Calculated properties

WC run on Li3TlTe3 (Pm-3m) finished: density of states within about 0.4 eV of the Fermi level = 0.367 states/eV per atom
PBE run on orthorhombic germanium selenide, 2D form, 1 monolayer finished: ionization potential = 4.47 eV [experimental value: GeSe (orthorhombic (GeS-type, Pnma)): ionisation energy 5.47 eV (photoemission)]
optB88-vdW run on Cd3S2Se (C2/m) finished: energy of formation = -0.66 eV per atom
PBE+D3(BJ) run on ZrSn2Se6 (C2/m), sheet, 1 layer finished: electron affinity = 5.55 eV
PBEsol run on face-centered tetragonal indium, lead substitutional (PbIn), 1 out of 27 finished: substitution energy = 0.02 eV
PBEsol run on Cu3Au-type Mg3In, neutral boron at an interstitial site (B_i), 32-atom host supercell finished: largest shift of a host atom = 0.073 Å
MACE-MPA-0 (machine-learned potential) run on Sc3InN4 (Cmmm), Hg substituting for In, 1 in 4 finished: substitution energy = 2.45 eV
WC run on NaFeO2 (sodium ferrite) (R-3m), (11-20) slab, film thickness 7.1 Å finished: density of states within about 0.2 eV of the Fermi level = 0.682 states/eV per atom, spin polarisation near the Fermi level = -44.45 %, largest spin moment on one atom = 3.376 μB
PBEsol run on Y3Ru (Pnma), (010) slab, film thickness 9.1 Å finished: work function = 2.73 eV
PBEsol run on Zn4SnGe3O12 (Cm) finished: theoretical band gap = 1.93 eV
PBE run on Ga2S2Se (Imm2), (100) slab, film thickness 7.5 Å finished: surface energy = 0.30 J/m²
RPBE+D3 run on As4P3I3 (Cm) (remark: doubtful: the gap is so narrow that the bands may be crossed or inverted) finished: theoretical smallest direct gap = 0.043 eV